Computed values

1. In4GaP2As3 [Cm]: PET-OMAD-S (machine-learned potential) Θ_D (elastic) 261.0 K
2. Ba2FeNbO6 [P4/mmm], P4/mmm order with 67% unlike pairs: DFT-HSE06 theoretical band-gap energy 1.93 eV
3. CsLiCdSe2 [No. 10]: DFT (LDA) (remark: doubtful: it includes the strain energy of another functional's geometry) relative energy E_rel (reference: I-4m2 ordering) 12.46 meV atom⁻¹
4. brownmillerite Ba2In2O5, biaxial ε_∥ = +0.5%, (001) plane: DFT-r2SCAN theoretical E_g^dir 1.361 eV; vs measured: Ba2In2O5 (Ima2): optical gap = 2.94 eV (at an unstated temperature, by diffuse reflectance spectroscopy, on a polycrystal)
5. LaYMn4Si4 [No. 65]: DFT-PBEsol cell volume per atom 15.8 A^3/atom
6. YTaN2O [P21/c]: DFT-PBEsol min. NN distance for Ta 1.982 angstrom
7. ScTaMoIr [No. 216]: DFT-r2SCAN bulk modulus K 209 GPa
8. MgCdHg4S6 [No. 8], -0.8% axial strain in the [100] direction: DFT-r2SCAN cell volume per atom 25.3 A^3/atom
9. V2MoC2 [No. 36], cell parameters taken from V2CrC2: DFT-r2SCAN density of states within about 0.2 eV of the Fermi energy 0.519 states/eV per atom
10. AuCuSb [No. 216]: DFT-PBEsol formation energy from the elements 0.05 eV/atom
11. Nb3Fe2Ni [No. 139], cell parameters taken from Hf3Fe2Ni: DFT-r2SCAN (remark: doubtful) net magnetization 0.25 μB/atom
12. Ti7Te [No. 225]: MACE-MPA-0 (machine-learned potential) formation energy from the elements -0.13 eV/atom
13. Au5Si [No. 12]: OFR2 (remark: doubtful: it includes the strain energy of another functional's geometry) formation energy from the elements 0.05 eV/atom
14. Hf2NbGe2 [No. 127]: DFT-r2SCAN cell volume per atom 18.0 A^3/atom
15. Mg2SnZnSe4 [C2/m]: PET-OMat-S+D3(BJ) (machine-learned potential) lowest Γ-point phonon frequency excluding acoustic modes (imaginary reported as negative) 38.57 cm^-1
16. zincblende CdSe [No. 216]: MACE-MPA-0 (machine-learned potential) (remark: doubtful: it includes the strain energy of another functional's geometry) formation energy from the elements -0.62 eV/atom; vs measured: CdSe (wurtzite, P63mc): formation enthalpy = -0.75 eV/atom (298 K)
17. ordered PbZnS0.5Te1.5 [No. 12]: DFT (LDA) theoretical band-gap energy 0.00 eV
18. BiPTe2S4 [No. 1], at a pressure of 2 GPa: PET-MAD-S 1.6 (machine-learned potential) cell volume per atom 26.1 A^3/atom
19. HfSi3C4 [No. 38], Imm2-type order, 42% pairs of dissimilar atoms: DFT-PBEsol median ħω of optical transitions 5.207 eV, relative energy E_rel (reference: Amm2 ordering) -0.001 meV atom⁻¹
20. Ba2Ag2ZrSe4S [Cm]: DFT-HSE06 theoretical E_g^dir 1.273 eV
21. CsGa5S8 [C2/m]: DFT-HSE06 theoretical band-gap energy 2.82 eV
22. C10H6O6 [No. 15], at a pressure of 3 GPa: rVV10 cell volume per atom 8.7 A^3/atom; vs measured: C10H6O6 (C2/c) at ambient pressure: volume = 10.47 Å³/atom (296 K, diffraction)
23. TiAlO3 [No. 62], biaxial ε_∥ = +4.5%, (001) plane: DFT-HSE06 maximum local spin moment 0.913 Bohr magnetons
24. Pt2AgCu2 [No. 107]: PET-OMat-S (machine-learned potential) C44 74.49 GPa, Voigt-Reuss-Hill Poisson ratio ν_VRH 0.346, isotropic aggregate V_P 4.035 km s⁻¹, S-wave velocity of the polycrystalline material 1.957 km s⁻¹, Θ_D (elastic) 268.7 K